Mg6Si2NF in Fm-3m, -1.6% biaxial strain in the (111) plane by BLYP → V/N 16.3 Å^3/atom
gray As in R-3m, at 0.5 GPa by HSE06+D3(BJ) → V/N 20.0 Å^3/atom [experiment: As (R-3m) at ambient pressure: volume = 21.33 Å³/atom (78 K, diffraction)]